Computed values

We ran DFT-PBEsol on L21 UNi2In and found that its atomic volume is 16.2 Å³/atom.

We ran DFT-PBEsol on Ti4TaAl5 in P4/mmm and found that its atomic volume is 15.9 Å³/atom.

We ran PET-OMat-S (machine-learned potential) on BaAu2GaGe in P4/nmm and found that its atomic volume is 23.5 Å³/atom.

When MgRh4Zn3 in R-3m is calculated with DFT (r2SCAN), the atomic volume is 13.6 Å³/atom.

When TiNi8 in I4/mmm is calculated with SevenNet-0 (machine-learned potential), the atomic volume is 11.0 Å³/atom.

We ran rev-vdW-DF2 on AlGa3S3Se in Cm and found that its atomic volume is 22.6 Å³/atom.

We ran WC on InAlGa4PAs5 in Cm and found that its atomic volume is 23.6 Å³/atom.

We ran DFT-PBEsol on CaSc2O4 (calcium scandate) in Cmcm and found that its atomic volume is 11.7 Å³/atom. As measured, CaSc2O4 (Pnma) has a volume of 12.20 Å³/atom (diffraction).

When Ni7Al3 in C2/m is calculated with DFT-PBEsol, the atomic volume is 11.1 Å³/atom.

When Mn3ReAl2 in Amm2 is calculated with DFT-PBEsol (remark: doubtful: it relaxed to a cell whose proportions differ from the given one's by over 8%), the atomic volume is 12.0 Å³/atom.

We ran EAM (force field) on Pd8Ag5Au in C2/m and found that its atomic volume is 15.5 Å³/atom.

We ran DFT (r2SCAN) on Ni9Ag2AuC3 in P-3m1 (remark: doubtful) and found that its atomic volume is 11.0 Å³/atom.

When ScBiO4 in P2/c is calculated with MACE-MPA-0+D3(BJ) (machine-learned potential), the atomic volume is 13.0 Å³/atom.

When LaPdGaAl2 in Imm2 is calculated with PET-MAD-S 1.6 (machine-learned potential), the atomic volume is 20.2 Å³/atom.

When AgRh3Ni3Pt2 in Cm is calculated with hybrid DFT (HSE06), the atomic volume is 14.0 Å³/atom.

When Ti3Fe5RuGe3 in Imm2 is calculated with PET-OMat-S+D3(BJ) (machine-learned potential), the atomic volume is 12.0 Å³/atom.